Calculated properties

Crystal	Symmetry	System	experiment	Theory	Remark	Result
AgIn	No. 164	+3% biaxial strain in the (0001) plane, other dimensions held	-	DFT (PBE)	doubtful: the k-mesh, or the interpolation on it, may be too coarse	DOS within ~0.2 eV of E$_F$ 0.407 states/eV per atom; avg. Fermi velocity v$_F$ 8.749 10⁵ m/s
Au2AgSn	Fm-3m	-	-	DFT (PBEsol)	-	DOS within ~0.2 eV of E$_F$ 0.235 states/eV per atom; avg. Fermi velocity v$_F$ 9.464 10⁵ m/s
MoCr$_2$Sn$_6$	No. 21	-	-	r2SCAN meta-GGA	not the ground state; doubtful	DOS within ~0.2 eV of E$_F$ 0.628 states/eV per atom; spin polarisation of the electronic states near the Fermi level 18.41 %; largest local spin magnetic moment μ$_{spin}$ 3.672 μB
AlB2-type TiB2	P6/mmm	-3% biaxial strain in the (11-20) plane	-	DFT (PBEsol)	-	DOS within ~0.2 eV of E$_F$ 0.111 states/eV per atom; E(ε) − E(0) 33.71 meV per atom; average in-plane normal stress (+ tensile, − compressive) -22.61 GPa
TiNiGe2	Pmn21	-2.25% biaxial strain in the (001) plane	-	r2SCAN meta-GGA	-	DOS within ~0.2 eV of E$_F$ 0.422 states/eV per atom; E(ε) − E(0) 11.80 meV per atom; average in-plane normal stress (+ tensile, − compressive) -5.563 GPa
MgPt	No. 198	-	-	r²SCAN+rVV10	-	DOS within ~0.2 eV of E$_F$ 0.384 states/eV per atom
WSO$_6$	No. 123	-	-	DFT (PBEsol)	-	DOS within ~0.2 eV of E$_F$ 0.475 states/eV per atom
ZnGeN$_2$	No. 187	-	-	r2SCAN meta-GGA	-	DOS within ~0.2 eV of E$_F$ 0.335 states/eV per atom; avg. Fermi velocity v$_F$ 3.368 10⁵ m/s
SrFeO$_2$	No. 123	on the lattice of CaFeO2	SrFeO2 (P4/mmm): ordered moment 3.6 μB (for Fe, at 10 K, by neutron diffraction, on a powder)	DFT (PBE)	-	DOS within ~0.2 eV of E$_F$ 0.441 states/eV per atom; avg. Fermi velocity v$_F$ 3.614 10⁵ m/s; spin polarisation of the electronic states near the Fermi level -62.58 %; largest local spin magnetic moment μ$_{spin}$ 2.653 μB
LiCuInS3	Imm2	at 4.5 GPa	-	DFT (PBE)	-	DOS within ~0.2 eV of E$_F$ 0.373 states/eV per atom
Ag$_2$NiSn	No. 6	-	-	r2SCAN meta-GGA	-	DOS within ~0.2 eV of E$_F$ 0.415 states/eV per atom
Ag$_3$In	No. 164	-	-	DFT (PBEsol)	-	DOS within ~0.2 eV of E$_F$ 0.292 states/eV per atom; avg. Fermi velocity v$_F$ 10.83 10⁵ m/s
alpha-Ti	-	-	-	DFT (PBEsol)	doubtful	DOS within ~0.2 eV of E$_F$ 1.067 states/eV per atom
WTiS$_2$Se$_2$	No. 156	-	-	PW91	-	DOS within ~0.2 eV of E$_F$ 0.321 states/eV per atom
MgSi	No. 63	-	-	DFT (PBEsol)	-	DOS within ~0.2 eV of E$_F$ 0.371 states/eV per atom; avg. Fermi velocity v$_F$ 7.248 10⁵ m/s
SiGe	P63/mmc	-	-	DFT (PBEsol)	-	DOS within ~0.2 eV of E$_F$ 0.366 states/eV per atom; avg. Fermi velocity v$_F$ 11.02 10⁵ m/s; G$_H$ 28.65 GPa; polycrystalline Young's modulus (Hill) 77.04 GPa; structural energy difference relative to the I-4m2 form 258.1 meV per atom; Poisson's ratio (Voigt–Reuss–Hill average) 0.344
CdSnP$_2$	No. 156	+1.5% uniaxial strain along [11-20]	-	DFT (PBE)	-	DOS within ~0.2 eV of E$_F$ 0.136 states/eV per atom; E(ε) − E(0) 1.102 meV per atom; σ (uniaxial, tension positive) 0.809 GPa
TiBNP	No. 187	-	-	DFT-LDA	-	DOS within ~0.2 eV of E$_F$ 0.249 states/eV per atom; avg. Fermi velocity v$_F$ 5.779 10⁵ m/s
Ge2Au2Te5	P-3m1	-	-	r2SCAN meta-GGA	doubtful	DOS within ~0.2 eV of E$_F$ 0.392 states/eV per atom
BaSrRu$_2$O$_6$	No. 38	-	-	DFT (PBEsol)	-	DOS within ~0.2 eV of E$_F$ 0.598 states/eV per atom
MnZnTe$_2$	No. 166	-	-	WC	-	DOS within ~0.2 eV of E$_F$ 0.500 states/eV per atom; avg. Fermi velocity v$_F$ 4.926 10⁵ m/s; spin polarisation of the electronic states near the Fermi level -3.83 %; largest local spin magnetic moment μ$_{spin}$ 3.492 μB
R8 Ge	-	-	-	DFT (PBEsol)	-	DOS within ~0.2 eV of E$_F$ 0.148 states/eV per atom
ReSSe	-	isolated sheet	-	DFT (PBEsol)	-	DOS within ~0.2 eV of E$_F$ 0.555 states/eV per atom; average in-plane Young's modulus Y$_{2D}$ 123.7 N/m
MgCuBi	No. 216	on the lattice of MgCuSn	-	DFT (PBEsol)	-	DOS within ~0.2 eV of E$_F$ 0.167 states/eV per atom; avg. Fermi velocity v$_F$ 8.061 10⁵ m/s; direction-averaged Drude plasma frequency 3.784 eV; directionally averaged resistivity–mean free path product 28.64 10⁻¹⁶ Ω m²